cubic ZrSi (space group Fm-3m, #225); GGA-PBEsol; formation enthalpy -0.75 eV/atom; vs measured: ZrSi (FeB type, Pnma): formation enthalpy -37 kcal/mol (298 K)
hexagonal MgS (space group P6_3mc, #186), initially P63mc; GGA-PBEsol (remark: without LO-TO splitting); maximum zone-center phonon frequency (no LO-TO splitting) 410 cm-1; vs measured: MgS (Fm-3m): highest zone-centre phonon 240 cm⁻¹ (infrared spectroscopy)
rhombohedral NiCN2 (space group R-3m, #166); r2SCAN meta-GGA; average electron effective mass 1.00 m_e
tetragonal BaS3 (space group P-42_1m, #113), in the BaSe3 lattice; HISS; theoretical band gap 2.85 eV; vs measured: BaS3 (P-421m): band gap 2.51 eV (nanostructure, diffuse reflectance)
tetragonal ScPd5P (space group P4/mmm, #123); r2SCAN meta-GGA; resistivity ρ at 300 K 20.0 μΩ·cm
tetragonal MgPt6Sn (space group P4/mmm, #123); HSE03+SOC; mean density of states in a window of roughly ±0.2 eV centred on EF 0.565 states/eV per atom
rhombohedral VNbC (space group R3m, #160); r2SCAN meta-GGA; average volume per atom 12.6 Å³/atom
cubic PtPdCu2 (space group Fm-3m, #225); GGA-PBEsol; incompressibility 206 GPa
tetragonal Ag3Hg2In3Te8 (space group P-4, #81); SevenNet-l3i5 (machine-learned potential) (remark: without LO-TO splitting); maximum zone-center phonon frequency (no LO-TO splitting) 157 cm-1
monoclinic Ru2Co2Ni (space group P2/m, #10), ε_biax = -1% in the (001) plane; r2SCAN meta-GGA; unit cell dimension a 4.471 Å; unit-cell edge length b 2.579 Å; lattice parameter c 10.47 Å; ρ 10.52 g cm⁻³; nearest-neighbor distance averaged over all atoms 2.504 Å; minimum first-shell distance around Co 2.438 Å
orthorhombic Nb2Mo4RhPt (space group Pmmm, #47); GGA-PBEsol; average volume per atom 15.6 Å³/atom
tetragonal NiCuIn4 (space group P4/mmm, #123), P = 6 GPa; r2SCAN meta-GGA; lowest zone-center optical phonon frequency (negative if imaginary) 84.43 cm-1
rhombohedral In2Ga2AlP5 (space group R3m, #160); PET-MAD-S 1.6 (machine-learned potential) (remark: without LO-TO splitting); maximum zone-center phonon frequency (no LO-TO splitting) 447 cm-1
tetragonal ordered Li0.5K1.5S (space group P-4m2, #115); HSE06 hybrid DFT; theoretical band gap 3.31 eV
tetragonal LiGa3As2Te2 (space group P-4m2, #115); r2SCAN meta-GGA (remark: doubtful); average electron effective mass 0.11 m_e
trigonal Mg2Al2S3Te2 (space group P-3m1, #164), P = 1.5 GPa; r²SCAN+D3(BJ); average volume per atom 23.0 Å³/atom
orthorhombic Ga3Al3P4Sb2 (space group Pmm2, #25); PET-MAD-S 1.6 (machine-learned potential) (remark: without LO-TO splitting); maximum zone-center phonon frequency (no LO-TO splitting) 432 cm-1
orthorhombic Ta2SiC (space group Immm, #71); HISS; lowest zone-center optical phonon frequency (negative if imaginary) 82.80 cm-1
MgIrSb (space group F-43m); GGA-PBEsol; mean density of states in a window of roughly ±0.2 eV centred on EF 0.592 states/eV per atom; mean Fermi velocity ⟨vF⟩ 6.904 10⁵ m/s; shear modulus (VRH average) 39.12 GPa; Hill Young's modulus EH 105.9 GPa; elastic constant C11 169.6 GPa; elastic constant C12 95.66 GPa
SnGe4SiN8 (space group R3m); SCAN+rVV10; average volume per atom 10.1 Å³/atom
rhombohedral AlB3As4 (space group R3m, #160), P = 4 GPa; HSE06 hybrid DFT; theoretical direct band gap 1.681 eV
rhombohedral In3Ga2P3Sb2 (space group R3m, #160), [1-100] axis strained by +3%, remaining dimensions unchanged; HSE06 hybrid DFT; theoretical band gap 0.00 eV
Nb3Ru6Mn2Fe (space group Immm); GGA-PBEsol; formation enthalpy -0.09 eV/atom
hexagonal Zr6PtSb2 (space group P-62m, #189), ε_biax = +2.4% in the (11-20) plane; SevenNet-l3i5 (machine-learned potential); lowest zone-center optical phonon frequency (negative if imaginary) 56.03 cm-1
tetragonal Ti3AuAl2 (space group P4/mmm, #123); MACE-MPA-0 (machine-learned potential) (remark: without LO-TO splitting); maximum zone-center phonon frequency (no LO-TO splitting) 304 cm-1
rhombohedral ZrSiC2 (space group R3m, #160); RPA@r²SCAN; formation enthalpy -0.01 eV/atom
orthorhombic ordered In0.2Ga0.8P (space group Imm2, #44); GFN1-xTB (tight binding); average volume per atom 23.0 Å³/atom
beta-cristobalite SiO2 (space group I-42d), +4.5% biaxial strain in the (110) plane, other dimensions held; GGA-PBEsol; lowest zone-center optical phonon frequency (negative if imaginary) 86.76 cm-1
monoclinic Te2SeSO8 (space group Cm, #8), ε_biax = +3% in the (010) plane; PET-OMat-S (machine-learned potential); average volume per atom 17.3 Å³/atom
cubic Ba2AlTaO6 (space group Fm-3m, #225); r²SCAN+rVV10 (remark: doubtful); hole effective mass mh* harmonically averaged over directions 1.216 m_e
orthorhombic CdHg4STe4 (space group Imm2, #44); GGA-PBEsol; average volume per atom 32.4 Å³/atom
tetragonal CdZnSSe (space group P-4m2, #115); CAM-B3LYP; theoretical direct band gap 4.687 eV; vs measured: Cd0.5Zn0.5S0.5Se0.5 (wurtzite, P63mc): band gap 2.45 eV (film, 300 K, optical transmission)